ZrNCl, sheet, -0.75% uniaxial strain in its plane, at right angles to a shortest lattice vector | LDA | electron affinity 5.0 eV
ordered Ba0.5Sr0.5TiO3 (P4/mmm), P4/mmm site ordering, fraction of unlike pairs = 33% | revPBE (remark: doubtful: it includes the strain energy of another functional's geometry) | energy relative to the Fm-3m order -6.583 meV/atom
Fe2CoPtNi4 (Pmm2) | MACE-MPA-0 (machine-learned potential) | shear modulus (Hill average) 99.22 GPa | Young's modulus (Hill average) 256.7 GPa | Poisson's ratio (Hill average) 0.294 | longitudinal speed of sound in a polycrystal 5.693 km/s | transverse speed of sound in a polycrystal 3.077 km/s | elastic Debye temperature 447.9 K
HfZrO4 (I41/a), +3% biaxial strain in the (001) plane, other dimensions held | PET-OMat-S (machine-learned potential) | energy relative to the unstrained cell 34.18 meV/atom | mean in-plane stress, positive in tension 14.89 GPa
TaNb2C3 (Immm), -1.2% biaxial strain in the (100) plane | MACE-MPA-0 (machine-learned potential) | energy relative to the unstrained cell 6.792 meV/atom | mean in-plane stress, positive in tension -8.132 GPa
Na2CO3 (C2/m), +1.5% biaxial strain in the (001) plane | r²SCAN | volume 11 Å³/atom; vs expt.: unstrained Na2CO3 (C2/m): volume = 11.56 Å³/atom (295 K, diffraction)
rock-salt aluminium nitride | revPBE+D3(BJ) | volume 8 Å³/atom; vs expt.: AlN (P63mc): volume = 10.43 Å³/atom (diffraction)
Pt5S4 (P2_1/c) | GFN1-xTB (tight binding) | lowest optical phonon at the zone centre (negative if imaginary) 38.94 cm⁻¹
ordered In0.5Ga0.25Al0.25P (P3m1), P3m1 site ordering, fraction of unlike pairs = 10% | GGA-PBE | energy relative to the P3m1 order with 20% unlike pairs -0.279 meV/atom
gallium monotelluride, two-dimensional structure | HSE06@PBE | electron affinity 3.6 eV
ordered PdIn0.5Al1.5 (Fmm2) | vdW-DF | density of states within about 0.2 eV of the Fermi level 0.420 states/eV per atom
ordered W0.375Mo0.625N (P-3m1), under an applied pressure of 6 GPa | GGA-PBEsol | density of states within about 0.4 eV of the Fermi level 0.367 states/eV per atom
ordered Cd0.5Hg0.5Se (P3m1), -1.2% [1-100] uniaxial strain | Stillinger-Weber (force field) | lowest optical phonon at the zone centre (negative if imaginary) 58.56 cm⁻¹
IrNi3Ge2Si2 (Pm) | LDA (remark: doubtful: it includes the strain energy of another functional's geometry) | energy of formation -0.5 eV/atom
La2ScInO6 (P2_1/c) | HSEsol | computed band gap 5.9 eV
Hf2VCN2 (I4mm) | SCAN (remark: not the ground state) | density of states within about 0.2 eV of the Fermi level 0.520 states/eV per atom | largest spin moment on one atom 0.003 μB
GeSnO4 (P-4m2) | PET-OMAD-S (machine-learned potential) | lowest optical phonon at the zone centre (negative if imaginary) 87.61 cm⁻¹
Pb4HgSeTe4 (R3m) | rev-vdW-DF2 | mean electron mass 0.22 m_e
Bi5SbSe3Te3 (P3m1) | rVV10 | lattice constant a 4.394 Å | lattice constant c 23.86 Å | density 7.436 g/cm³ | mean distance to the nearest neighbour 3.069 Å
ordered AlP0.5Sb0.375As0.125 (R3m), -1.5% equibiaxial strain in (0001) | PET-OMAD-S (machine-learned potential) | energy relative to the unstrained cell 4.674 meV/atom | mean in-plane stress, positive in tension -2.104 GPa
IrCuAl2 (Cmme), +2.4% biaxial strain in the (010) plane, other dimensions held | PET-OMAD-S (machine-learned potential) | energy relative to the unstrained cell 18.86 meV/atom | mean in-plane stress, positive in tension 8.934 GPa
tetrataenite (NiFe), under an applied pressure of 10 GPa | PW91 | density of states within about 0.2 eV of the Fermi level 0.584 states/eV per atom | mean Fermi velocity 5.001 10⁵ m/s | spin polarisation near the Fermi level -44.28 % | largest spin moment on one atom 2.649 μB; vs expt.: Fe0.5Ni0.5 (alloy, Fm-3m) at ambient pressure: ordered moment = 2.6 μB (for Fe, neutron diffraction and magnetometry)
Si2CGe (P-4m2), +2% strain along [110], no Poisson relaxation | GGA-PBE (remark: doubtful) | density of states within about 0.2 eV of the Fermi level 0.060 states/eV per atom
NiBr2 (P-3m1), started as C2/m | r²SCAN | net moment 0.7 μB/atom